Simulation summary

germanium(II) selenide, freestanding sheet, in-plane ε_xx = ε_yy = -0.5% by DFT (r2SCAN) (remark: doubtful) => valence band maximum below the vacuum level 5.97 eV
CoCs2O7P2 (P-421m) by PBE+U => a-axis length 8.154 Å, unit-cell parameter c 6.451 Å
B1 zinc monoxide by PBE+D3(BJ) => ΔH_f -1.44 eV per atom; vs expt.: ZnO (P63mc): formation enthalpy -83.17 kcal/mol (powder, 298 K, inactive, BET 0.5 m2/g)
scandium yttrium aluminum nitride (ScY2Al3N6) (P3m1) by HSEsol => computed smallest valence-to-conduction band gap at the same k-point 3.530 eV
Ge2PbSi (P3m1), (0001) in-plane biaxial strain of -1.5% by DFT (PBE) => lattice strain perpendicular to the (0001) planes 0.871 %
Sc2Se2Te (I-4m2), at the lattice parameters of Y2Se2Te by DFT (PBEsol) => average nearest-neighbor distance ⟨d_NN⟩ 2.774 Å, average first-shell bond length around the Sc site 2.856 Å
indium scandium nitride (InScN2) (P-4m2) by DFT (PBEsol) => ΔH_f -0.88 eV per atom
ZrSi5N8 (I-4) by GFN1-xTB (tight binding) => average electron effective mass 4.13 mₑ
titanium tin oxide (TiSn3O8) (I-42m) by DFT (PBE) => computed smallest valence-to-conduction band gap at the same k-point 1.799 eV
vanadium tin selenide (VSnSe4), freestanding sheet, in-plane ε_xx = ε_yy = +0.75% by DFT (PBE) => magnetic moment per atom 0.15 μ_B/atom
zinc mercury chloride (ZnHgCl4) (P-4m2) by PBE+D3(BJ) => atomic volume 26.4 A^3/atom
RhCuAl2 (P4/mmm) by PET-OMat-S (machine-learned potential) => G_Hill 54.17 GPa, Young's modulus (Voigt–Reuss–Hill average) 144.7 GPa, C11 178.5 GPa, C12 127.9 GPa, C13 133.5 GPa, C33 175.9 GPa
hafnium titanium oxide (HfTi3O8) (P2), -2% strain applied along the [001] axis by DFT (PBEsol) => strain-induced change in total energy 3.395 meV atom⁻¹, longitudinal stress in uniaxial tension (+) or compression (−) -4.892 GPa
Cu3Sn (Fm-3m), on the lattice of Ni3Sn by DFT (PBEsol) => electronic density of states near the Fermi level (within about 0.2 eV) 0.190 states/eV per atom, ⟨v_F⟩ 13.16 10⁵ m/s
15R-ZnS (R3m) by PBE+D3(BJ) => computed smallest valence-to-conduction band gap at the same k-point 2.114 eV; vs expt.: ZnS (β, F-43m): band gap 3.6 eV (0 K)
germanium(IV) oxide (C2/c), (001) in-plane biaxial strain of -0.5% by DFT (PBEsol) => a-axis length 9.137 Å, b 4.940 Å, unit-cell parameter c 9.051 Å, theoretical density 3.725 g/cc, average nearest-neighbor distance ⟨d_NN⟩ 1.737 Å, shortest bond length from O to its first coordination sphere 1.722 Å; vs expt.: unstrained GeO2 (rutile structure, P42/mnm): density 6.279 g/cm³ (298 K)
brannerite cadmium metavanadate by DFT (PBEsol) => a-axis length 9.387 Å, b 3.542 Å, unit-cell parameter c 6.953 Å, theoretical density 4.855 g/cc, average nearest-neighbor distance ⟨d_NN⟩ 1.784 Å, ∠(a, c) of the conventional cell 113.4 degrees; vs expt.: a = 9.37, c = 6.955 Å (powder X-ray diffraction, on the paper's own axes), density 4280 kg/m³, or 4.28 g/cm³
strontium hafnium tin oxide (Sr2HfSnO6) (I4/m) by DFT (PBE) (remark: doubtful: it includes the strain energy of another functional's geometry) => ΔH_f -2.78 eV per atom
HfSn3O8 (P2/m) by DFT (LDA) => atomic volume 12.1 A^3/atom
1T-stannic selenide by GW (G0W0@PBE) => computed band gap 0.80 eV; vs expt.: optical gap 1.21 eV (300 K, piezoreflectance)
manganese iron tin germanide (MnFe5Sn2Ge2) (Cm) by DFT (PBE) => electronic density of states near the Fermi level (within about 0.2 eV) 0.514 states/eV per atom, spin polarisation near the Fermi level -5.69 %, maximum spin magnetic moment on a single atom 2.185 μ_B
α-diboron trioxide by DFT (PBEsol) => computed band gap 6.34 eV; vs expt.: band gap 9.0 eV (α, hexagonal)
platinum palladium silicide (Pt5Pd3Si8) (Pm) by DFT (PBEsol) => shortest bond length from Pt to its first coordination sphere 2.417 Å, maximum first-shell Pt–neighbour separation r_max 2.912 Å
luzonite-type AlAs4Ga3 by DFT (PBEsol) => ΔH_f -0.34 eV per atom
InB7N4P4 (Pmm2) by PET-MAD-S 1.6+D3(BJ) (machine-learned potential) => ΔH_f -0.37 eV per atom
hafnium titanate (Pc) by DFT (r2SCAN) => shortest bond length from Hf to its first coordination sphere 2.044 Å, maximum first-shell Hf–neighbour separation r_max 2.374 Å
L12 AuCu3 (Pm-3m) by rSCAN => ΔH_f -0.05 eV per atom; vs expt.: formation enthalpy -0.074 eV/atom (320 K)
SSn2Te (P4/mmm), at a pressure of 0.5 GPa by DFT (PBE) => change in cell volume -1.067 %
GeHf2O8Si (P2/m) by DFT (PBEsol) => theoretical density 7.708 g/cc, average nearest-neighbor distance ⟨d_NN⟩ 1.891 Å, a-axis length 4.586 Å, b 2.996 Å, unit-cell parameter c 9.185 Å, ∠(a, c) of the conventional cell 91.38 degrees
CrO6Te (Amm2) by r2SCAN+rVV10 => electronic density of states near the Fermi level (within about 0.2 eV) 0.120 states/eV per atom
MgZn5O6 (P3m1) by BLYP => computed band gap 1.28 eV
strontium cobalt phosphide (SrCo2P2) (I4/mmm), +0.8% strain applied along the [001] axis by DFT (PBEsol) => a-axis length 3.709 Å, unit-cell parameter c 11.54 Å, theoretical density 5.596 g/cc, average nearest-neighbor distance ⟨d_NN⟩ 2.378 Å, shortest bond length from Co to its first coordination sphere 2.188 Å, maximum first-shell Co–neighbour separation r_max 2.188 Å; vs expt.: unstrained SrCo2P2 (ThCr2Si2 type, I4/mmm): a = 3.794, c = 11.61 Å